First-principles data

Task: estimate the DFT-r2SCAN result for the sodium rhodium germanide NaRhGe [No. 121].
Answer: formation enthalpy -0.44 eV atom⁻¹

Q: What does r2SCAN+rVV10 give for Ge3O4F4 [No. 14]?
A: The computed band gap E_g is 3.41 eV.

Q: What does DFT-r2SCAN give for TmMn6Al6 intermetallic [No. 44]?
A: The average volume per atom is 15.4 Å3/atom.

Q: What does DFT-HSE06 give for the strontium lutetium oxide Sr3Lu8O15 [No. 8]?
A: The computed band gap E_g is 4.62 eV.

Task: estimate the HSEsol result for the potassium sulfide K4S5 [No. 8].
Answer: formation enthalpy -0.90 eV atom⁻¹

Task: estimate the DFT-r2SCAN result for B-type Nd2O3 [No. 12].
Answer: mass per unit volume 7.09 g/cm^3 and energy above the convex hull of competing phases 8 meV atom⁻¹
In the lab, Nd2O3 (hexagonal, P-3m1) shows a density of 7.24 g/cm³ (298 K).

Task: estimate the DFT-HSE06 result for the lead bromide PbBr2 [No. 166].
Answer: computed E_g (direct) 3.42 eV
When PbBr2 (Pnma) is measured, the optical gap is 3.97 eV (8 K, polarized reflectance).

Q: What does DFT-r2SCAN give for Ti3Co2In3 intermetallic [No. 189]?
A: The net magnetic moment μ is 0.00 Bohr magnetons per atom.

Q: What does r2SCANh give for the sodium manganese oxide Na2MnO2 [No. 71]?
A: The computed E_g (direct) is 1.90 eV and the mass per unit volume is 3.44 g/cm^3.

Task: estimate the a study of an altermagnet's splitting in HSE06 (with r2SCAN+U+rVV10's k-mesh correction) result for the lithium titanium chloride LiTiCl3 [No. 21] (remark: from a coarse k-mesh).
Answer: HSE06 mean altermagnetic band splitting 0.008 eV

Task: estimate the r2SCAN+U result for Fe4SiO5(PO4)F [No. 10].
Answer: max. atomic moment 3.94 Bohr magnetons, saturation magnetization 0.00 T and ferromagnetic stabilization energy relative to the lowest competing magnetic order -66 meV per magnetic atom

Task: estimate the r2SCAN+rVV10 result for Al3RhO6 [R-3].
Answer: mass per unit volume 5.17 g/cm^3, energy above the convex hull of competing phases 50 meV atom⁻¹ and energy of cohesion 6.13 eV atom⁻¹